Computed values

HfVSi2 in R-3m / DFT-r2SCAN / cell volume per atom: 15 Å³/atom
CoAuAg6In4 in Cm / DFT (LDA) / cell volume per atom: 17 Å³/atom
Au7Ag in Pmmm, ε_[001] = +1.5%, uniaxial / DFT-r2SCAN / cell volume per atom: 18 Å³/atom
33R-silicon carbide, ε_[1-100] = +0.5%, uniaxial / PET-MAD-S 1.6+D3(BJ) (machine-learned potential) / cell volume per atom: 10 Å³/atom; vs experimental value: unstrained SiC (P3m1): volume = 10.35 Å³/atom (diffraction)
MoN (molybdenum mononitride) in P6_3/mmc, -2.4% (0001) biaxial strain / DFT-PBEsol / cell volume per atom: 9 Å³/atom; vs experimental value: unstrained MoN (P63mc): volume = 10.01 Å³/atom (diffraction)
GaAlAs2 in P3m1 / DFT-PBE / cell volume per atom: 24 Å³/atom
Bi4As in I4/mmm / DFT-PBE / cell volume per atom: 29 Å³/atom
AlB2-type ThAl2, ε_[0001] = +1.2%, uniaxial / MACE-MPA-0 (machine-learned potential) / cell volume per atom: 23 Å³/atom; vs experimental value: unstrained ThAl2 (P6/mmm): volume = 23.13 Å³/atom (diffraction)
YNbSe2Te2 in P-6m2, P = 6 GPa / rev-vdW-DF2 / cell volume per atom: 24 Å³/atom
In3AlSb2Bi2 in Cm / DFT-PBEsol / cell volume per atom: 35 Å³/atom
Ni (nickel) / LAK / cell volume per atom: 11 Å³/atom; vs experimental value: volume = 10.94 Å³/atom (diffraction)
TaNbSe5 in Cm, ε_[001] = -1.5%, uniaxial / MACE-MPA-0 (machine-learned potential) / cell volume per atom: 34 Å³/atom